Simulation summary

According to DFT (PBEsol), a free-standing 2D crystal of MoReS2Se2 (under an in-plane biaxial strain of +1%) has a density of states within about 0.2 eV of the Fermi level of 0.552 states/eV per atom.
At the GFN1-xTB (tight binding) level, hexagonal TaW3S8 (P-6m2) shows a bulk modulus of 62 GPa.
According to DFT (PBE), monoclinic Lu2TaNbO8 (P2) (-0.75% strain applied along the [100] axis) has a longest distance from Lu to its first shell of neighbours of 2.573 Å and a mean transverse strain of 0.285 %.
According to DFT (PBEsol), cubic Na2S (sodium sulphide) (Fm-3m) (under 4 GPa) has a lattice constant a of 6.278 Å, a density of 2.095 g/cm³, a mean distance to the nearest neighbour of 2.718 Å and a mean distance from the Na site to its 4 nearest neighbours of 2.718 Å. In the lab, Na2S (antifluorite, Fm-3m) at ambient pressure shows a = 6.539 Å. In the lab, Na2S (cubic, Fm-3m) at ambient pressure shows a density of 1.856 g/cm³ (287 K).
According to PET-MAD-S 1.6 (machine-learned potential), wurtzite cadmium telluride (remark: without LO-TO splitting) has a highest zone-center phonon of 142 cm⁻¹. Experimentally, CdTe (F-43m) has a highest zone-centre phonon of 141 cm⁻¹ (Raman scattering).
At the optB88-vdW level, trigonal Mg2ZnO3 (P3m1) shows a calculated band gap of 1.99 eV.
According to DFT (r2SCAN), perovskite strontium molybdate(IV) (Pm-3m) has a density of states within about 0.2 eV of the Fermi level of 0.346 states/eV per atom.
At the PET-OMAD-S (machine-learned potential) level, Nb2CSi (Pmc21) (remark: without LO-TO splitting) shows a highest zone-center phonon of 580 cm⁻¹.
At the DFT (LDA) level, L12 PdCu3 (Pm-3m) (started as P4/mmm (form 2)) (remark: doubtful: it includes the strain energy of another functional's geometry) shows an energy relative to the P4/mmm (form 1) structure of 4.82 meV/atom.
According to MACE-MPA-0 (machine-learned potential), orthorhombic Hf3ZrO8 (Amm2) has a volume of 11.4 Å³ per atom.
At the PET-OMat-S (machine-learned potential) level, monoclinic InGaO3 (Cm) shows a volume of 12.7 Å³ per atom. Experiment gives InGaO3 (P63/mmc) a volume of 11.42 Å³/atom (diffraction).
According to DFT (PBEsol), Ti4CoAlN2 (P-6m2) (+3% uniaxial strain along [0001]) has a volume of 12.3 Å³ per atom.
According to DFT (r2SCAN), rhombohedral AgAl (R-3m) (+2.4% strain applied along the [0001] axis) has a volume of 16.7 Å³ per atom.
According to EAM (force field), Fe2CoNi (Pmmm) (-0.5% uniaxial strain along [010]) has a volume of 11.4 Å³ per atom.
According to DFT (PBEsol), orthorhombic Ni3Ag3Al2 (Pmm2) (-1% biaxial strain parallel to (001)) has a calculated band gap of 0.00 eV.
According to PW91, orthorhombic PdNi3 (Cmmm) (-1% strain applied along the [001] axis) has a magnetic moment of 0.59 μB per atom. When unstrained Ni0.75Pd0.25 (alloy, Fm-3m) is measured, the saturation moment per atom is 0.59 μB.
According to MACE-MPA-0 (machine-learned potential), tetragonal ScZnTlC2 (P-4m2) has a volume of 16.4 Å³ per atom.
At the rev-vdW-DF2 level, rhombohedral Bi4SeTe5 (R-3m) shows a volume of 33.8 Å³ per atom.
According to DFT (PBE), hexagonal GaAlNP (P-6m2) has a calculated band gap of 0.00 eV.
According to DFT (PBEsol), tetragonal AuNi2 (I4/mmm) (ferromagnetic) has a density of states within about 0.4 eV of the Fermi level of 1.284 states/eV per atom, a spin polarisation near the Fermi level of -51.82 % and a largest spin moment on one atom of 0.481 μB.
At the DFT (PBE) level, trigonal Mo2Ti2CN3 (P3m1) shows a density of 7.008 g/cm³, a mean distance to the nearest neighbour of 2.162 Å, a lattice constant a of 2.892 Å, a lattice constant c of 11.18 Å and a mean distance from the Ti site to its 6 nearest neighbours of 2.168 Å.
At the DFT (r2SCAN) level, monoclinic B4AsSb3 (Cm) (under 0.5 GPa) shows a calculated smallest direct gap of 1.287 eV.
At the DFT (PBE) level, WC-type niobium mononitride (-0.75% biaxial strain parallel to (11-20)) shows a lattice constant a of 2.946 Å, a lattice constant c of 2.859 Å, a density of 8.211 g/cm³, a mean distance to the nearest neighbour of 2.220 Å, a shortest distance from N to its first shell of neighbours of 2.220 Å and a longest distance from N to its first shell of neighbours of 2.229 Å. When unstrained NbN (P-6m2) is measured, a = 2.94, c = 2.79 Å (diffraction). When unstrained NbN (fcc, Fm-3m) is measured, the density is 8.47 g/cm³.
At the DFT (PBEsol) level, tetragonal BaSrW2O8 (I-4) (+0.75% biaxial strain parallel to (001)) shows a volume of 15.6 Å³ per atom.